formula & space group & system & method & remark & mean atomic volume [Å^3/atom] & measured \\
\hline
GaLa₂Ru₂Si & #99 & - & PET-OMat-S (machine-learned potential) & - & 22 & - \\
Al₆Co₅ & #71 & +0.8% uniaxial strain along [100] & MEAM (force field) & - & 13 & - \\
Ca₃Pd₈Pt & #166 & - & r²SCAN+SOC & - & 18 & - \\
Ir2Pb & Pnma & - & N12 & - & 17 & - \\
LiGeNO & Pmmn & - & r2SCAN meta-GGA & - & 9 & - \\
As₄BaCaMn₄ & #6 & - & r2SCAN meta-GGA & not the ground state; doubtful & 22 & - \\
Ca₂PtRh₃ & #166 & at 7.5 GPa & optB88-vdW & - & 17 & - \\
C₂N₂O & #64 & - & HSE06+D3 & - & 18 & - \\
Ge₃N₈Si₃ & #146 & -1.5% uniaxial strain along [0001] & DFT (PBEsol) & - & 10 & - \\
Cu₇Si₂ & #164 & at 3 GPa & MACE-MPA-0 (machine-learned potential) & - & 12 & - \\
LaSbZn & #194 & - & DFT (PBEsol) & - & 25 & - \\
HfPd & #129 & -1.5% biaxial strain in the (110) plane & HSE06 hybrid DFT & - & 18 & - \\
ZrNi2Cd5 & I4/mmm & - & DFT (PBEsol) & - & 17 & - \\
C₂N₄O₄S₃ & #15 & - & r²SCAN+D3(BJ) & - & 15 & volume = 15.61 Å³/atom (293 K, diffraction) \\
CO₂ & #60 & at 4.5 GPa & vdW-DF3-opt2 & - & 11 & CO2 (Pa-3) at ambient pressure: volume = 14.82 Å³/atom (150 K, diffraction) \\
Sb₂SnZn & #122 & - & DFT (PBEsol) & - & 31 & - \\